We ran rev-vdW-DF2 on tetragonal Hf2SiP3 (P-4m2) and found that its volume per atom is 16 Å³ per atom. We ran MACE-MPA-0 (machine-learned potential) on rhombohedral GaCuOS (R-3m) and found that its volume per atom is 13 Å³ per atom. We ran r2SCAN on chalcopyrite MgSiAs2 (I-42d) and found that its volume per atom is 23 Å³ per atom. When monoclinic K2HfF4Cl2 (C2/m) is calculated with PET-MAD-S 1.6 (machine-learned potential), the volume per atom is 20 Å³ per atom. When monoclinic YCdIn2 (C2/m) is calculated with r2SCAN+D3(BJ)-ATM, the volume per atom is 24 Å³ per atom. When tetragonal Ti6Ga2C (P4/mmm) (ε_[001] = -1%, uniaxial) is calculated with HSE06, the volume per atom is 15 Å³ per atom. In experiments on MgLiVO4 (Cmcm), the volume is 10.80 Å³/atom (293 K, diffraction). When MgLiVO4 (Cmcm) is calculated with PET-OMAD-S+D3(BJ) (machine-learned potential), the volume per atom is 10 Å³ per atom. We ran r2SCAN on monoclinic Au2HgSiSSe3 (Cm) and found that its volume per atom is 25 Å³ per atom. When hexagonal Ti2In (P6_3/mmc) is calculated with r2SCAN, the volume per atom is 18 Å³ per atom. We ran PET-MAD-S 1.6+D3(BJ) (machine-learned potential) on Hf2PtSe2S2Te2 (Cm) and found that its volume per atom is 25 Å³ per atom. When Li2GeSe3 (Imm2) (+2% biaxial strain in the (001) plane) is calculated with r2SCAN, the volume per atom is 24 Å³ per atom. As measured, unstrained SiP (Cmc21) has a volume of 20.64 Å³/atom (293 K, diffraction). We ran BLYP+D3 on rhombohedral silicon phosphide (SiP) (R-3m) ((0001) plane strained biaxially by -1%) and found that its volume per atom is 22 Å³ per atom. When tetragonal ZrNb3C4 (I4/mmm) is calculated with HSE06, the volume per atom is 11 Å³ per atom. We ran r2SCAN+D3(BJ) on rhombohedral GeBiSe3 (R-3) and found that its volume per atom is 28 Å³ per atom. We ran rVV10 on C6N6O3 (P63/m) (at 1 GPa) and found that its volume per atom is 12 Å³ per atom. We ran MACE-MPA-0 (machine-learned potential) on orthorhombic NaGeNO (Pmmn) and found that its volume per atom is 11 Å³ per atom. In the lab, GdTaO4 (P2/c) shows a volume of 12.61 Å³/atom (diffraction). When M'-type gadolinium tantalate is calculated with r2SCAN0, the volume per atom is 13 Å³ per atom. When In4As3Sb (R3m) (-1% biaxial strain in the (0001) plane) is calculated with N12, the volume per atom is 29 Å³ per atom. Measurements on unstrained SnS (Pnma) find a volume of 24.54 Å³/atom (diffraction). When herzenbergite (tin monosulfide) ((010) plane strained biaxially by -1.2%) is calculated with r2SCAN, the volume per atom is 25 Å³ per atom. When orthorhombic MgCd3SeS3 (Amm2) is calculated with HSE06, the volume per atom is 26 Å³ per atom. We ran MACE-MPA-0 (machine-learned potential) on TiMo2V (F-43m) and found that its volume per atom is 15 Å³ per atom. When tetragonal Ru5TiSi4 (P4/mmm) is calculated with SevenNet-l3i5 (machine-learned potential), the volume per atom is 13 Å³ per atom. When trigonal GaAlBP3 (P3m1) (pressure: 8 GPa) is calculated with rSCAN, the volume per atom is 16 Å³ per atom. When tetragonal Cs2ZnF5 (P4/mmm) ((001) plane strained biaxially by +2%) is calculated with LDA, the volume per atom is 19 Å³ per atom. When cubic IrNiCuAl (F-43m) is calculated with N12, the volume per atom is 12 Å³ per atom. When Ce2Co2Si5Ge (Amm2) is calculated with HSE06, the volume per atom is 16 Å³ per atom. We ran MACE-MPA-0 (machine-learned potential) on Nb3W5 (P4/mmm) and found that its volume per atom is 17 Å³ per atom. When monoclinic In3PAsSb (Cm) is calculated with PET-OMAD-S (machine-learned potential), the volume per atom is 29 Å³ per atom. When triclinic ordered HgAs0.25P1.75 (P1) is calculated with HSE06, the volume per atom is 24 Å³ per atom. We ran PET-OMat-S (machine-learned potential) on C2GeSi5 (P3m1) and found that its volume per atom is 15 Å³ per atom. We ran HSE06 on BaSr3Ag4Sb4 (C2/m) and found that its volume per atom is 30 Å³ per atom. When tetragonal ordered HfZn0.5Cd0.5 (P4/mmm) is calculated with PBEsol, the volume per atom is 19 Å³ per atom.